Computed values

Calculations on monoclinic Hf2N4V in C2/m, monoclinic with r²SCAN+rVV10 yield a formation energy of -1.65 eV per atom.
Calculations on CdAs2 in I4122 with r²SCAN+rVV10 yield a formation energy of -0.13 eV per atom. When it is measured, the formation enthalpy is -23.4 kJ/mol (emf of a molten-salt cell).
Calculations on AlGe2N3 in P3m1 with r2SCAN yield a formation energy of -0.47 eV per atom.
Calculations on monoclinic LuMgO6SnY in P2_1, monoclinic with r2SCAN yield a formation energy of -3.08 eV per atom.
With r2SCAN, we obtain for orthorhombic CuGeIn2O6 in Pnma, orthorhombic a formation energy of -1.48 eV per atom.
Calculations on hexagonal AlGeSe in P6_3mc, hexagonal with r²SCAN+rVV10 yield a formation energy of -0.57 eV per atom.
Calculations on tetragonal B6Ti2W3 in I4_1md, tetragonal with r2SCAN yield a formation energy of -0.73 eV per atom.
With r²SCAN+U, we obtain for orthorhombic GaInO5Ti in Pnma, orthorhombic a formation energy of -2.46 eV per atom.
Calculations on KOsBeH7 in P-1 with r2SCAN yield a formation energy of -0.24 eV per atom.
With r2SCAN, we obtain for hexagonal ordered Sn0.5Ge0.5 in P6_3mc, hexagonal a formation energy of 0.05 eV per atom.
Calculations on monoclinic Ca3InP4Ru in P2_1/m, monoclinic with r2SCAN yield a formation energy of -0.91 eV per atom.
Calculations on Ni3PtO5 in Pm with r²SCAN+U yield a formation energy of -1.03 eV per atom.
With r²SCAN+rVV10, we obtain for orthorhombic GaSbSi in Pmn2_1, orthorhombic a formation energy of -0.07 eV per atom.
With r2SCAN, we obtain for cubic AlAu6Si in Fm-3m, cubic a formation energy of 0.06 eV per atom.
Calculations on rhombohedral As2Cu4P2Ti in R-3m, rhombohedral with r²SCAN+rVV10 yield a formation energy of -0.22 eV per atom.
With r²SCAN+U, we obtain for Y2NiSiO6 in C2/c a formation energy of -3.15 eV per atom.